{"compound": "orthorhombic cadmium tin zinc oxide (Cd₂SnZnO₄)", "space_group": "Amm2, #38", "system": "at 8 GPa", "method": "MACE-MPA-0+D3(BJ) (machine-learned potential)", "volume [Å³ per atom]": 12.9}
{"compound": "orthorhombic tungsten niobium chromium nitride (WNbCrN₃)", "space_group": "Imm2, #44", "method": "MS2", "electronic density of states near the Fermi level (within about 0.2 eV) [states/eV per atom]": 0.351, "near-E_F spin polarization [%]": 20.33, "largest local magnetic moment (spin contribution) [Bohr magnetons]": 2.615}
{"compound": "ScGe2SbTe5", "space_group": "P3m1", "method": "PBEsol0", "theoretical electronic band gap [eV]": 1.26}
{"compound": "tetragonal barium titanium tantalum oxide (Ba₂TiTaO₆)", "space_group": "P4/mmm, #123", "method": "MACE-MPA-0 (machine-learned potential)", "min. optical phonon freq. at Γ (imag. as negative) [1/cm]": 96.78}
{"compound": "rhombohedral Ga₃Al₂As₄Sb", "space_group": "R3m, #160", "method": "GGA-PBE", "remark": "without LO-TO splitting", "ω_max(Γ) [1/cm]": 349}
{"compound": "monoclinic Ge₂SeTe", "space_group": "Cm, #8", "system": "+2.4% shear strain between [100] and [010]", "method": "HSE06@PBE", "remark": "doubtful: a label or description may not fit the structure that was computed", "theoretical electronic band gap [eV]": 0.70}
{"compound": "cubic cesium zinc chloride (Cs₄ZnCl₆)", "space_group": "Im-3m, #229", "system": "+3% uniaxial strain along [001]", "method": "GGA-PBEsol", "volume [Å³ per atom]": 40.6}
{"compound": "monoclinic GeSi₂N₄", "space_group": "P2₁/m, #11", "system": "+1% biaxial strain in the (001) plane", "method": "SevenNet-0 (machine-learned potential)", "E_strained − E_unstrained [meV per atom]": 2.553, "average in-plane stress (tensile positive) [GPa]": 3.614}
{"compound": "cubic RuFe intermetallic", "space_group": "Pm-3m, #221", "method": "LDA", "elastic stiffness constant C12 [GPa]": 257.4, "elastic stiffness constant C44 [GPa]": 181.6, "largest local magnetic moment (spin contribution) [Bohr magnetons]": 2.159, "Hill-averaged Poisson ratio": 0.351, "v_L (polycrystal) [km s⁻¹]": 6.088, "v_t (polycrystal) [km s⁻¹]": 2.916}
{"compound": "orthorhombic FeCoNi intermetallic", "space_group": "Imm2, #44", "method": "r2SCAN+rVV10", "net magnetic moment μ [Bohr magnetons per atom]": 1.78, "observed": "Fe0.333Co0.333Ni0.333 (alloy, Fm-3m): saturation moment per atom 1.702 μB (5 K, SQUID magnetometry)"}
{"compound": "Ag5BiS4Cl2", "space_group": "Amm2", "method": "GGA-PBEsol", "min. optical phonon freq. at Γ (imag. as negative) [1/cm]": 28.68}
{"compound": "monoclinic RuCd₂Al intermetallic", "space_group": "Pm, #6", "method": "MACE-MPA-0 (machine-learned potential)", "heat of formation [eV/atom]": 0.03}
{"compound": "cubic Sr₂CuAsO₆", "space_group": "Fm-3m, #225", "system": "on the lattice of Sr2CuSbO6", "method": "SCAN", "theoretical electronic band gap [eV]": 0.00}
{"compound": "trigonal tungsten nitride (W₂N)", "space_group": "P-3m1, #164", "system": "on the lattice of Ta2N", "method": "GGA-PBEsol", "mean nearest-neighbour distance [angstrom]": 2.176, "average of the 3 shortest interatomic distances from the W site [angstrom]": 2.176}
{"compound": "tetragonal NbOCl₃", "space_group": "P4₂/mnm, #136", "system": "at 4.5 GPa", "method": "HSE06@PBE", "theoretical direct band gap [eV]": 3.986}
{"compound": "tetragonal Fe", "space_group": "I4/mmm, #139", "method": "MACE-MPA-0 (machine-learned potential)", "remark": "doubtful", "volume [Å³ per atom]": 10.3, "observed": "Fe (Im-3m): volume 11.64 Å³/atom (10 K, diffraction)"}
{"compound": "molybdenum sulfide (MoS₂)", "system": "2D form, +2.4% biaxial strain in its plane", "method": "PET-OMat-S (machine-learned potential)", "remark": "without LO-TO splitting", "ω_max(Γ) [1/cm]": 448}
{"compound": "orthorhombic BC₂N", "space_group": "Pmm2, #25", "method": "SevenNet-l3i5 (machine-learned potential)", "heat of formation [eV/atom]": -0.19}
{"compound": "monoclinic PbSi₅Ge₆", "space_group": "C2, #5", "method": "PET-OMAD-S (machine-learned potential)", "volume [Å³ per atom]": 22.6}
{"compound": "monoclinic indium gallium aluminum arsenide (In₄GaAlAs₆)", "space_group": "Cm, #8", "system": "at 3 GPa", "method": "r²SCAN", "maximum first-shell In–neighbour separation r_max [angstrom]": 2.598, "relative volume change [%]": -4.226}
{"compound": "PbZnSe2", "space_group": "R-3m", "method": "LDA", "volume [Å³ per atom]": 26.0}
{"compound": "monoclinic TaVRe₂ intermetallic", "space_group": "P2/m, #10", "method": "PET-MAD-S 1.6 (machine-learned potential)", "bulk modulus B [GPa]": 200}
{"compound": "hexagonal manganese nickel phosphide (MnNiP)", "space_group": "P-62m, #189", "method": "GGA-PBE", "volume [Å³ per atom]": 11.4}
{"compound": "tetragonal sodium tin phosphide (NaSnP)", "space_group": "P4/nmm, #129", "method": "MACE-MPA-0 (machine-learned potential)", "heat of formation [eV/atom]": -0.06}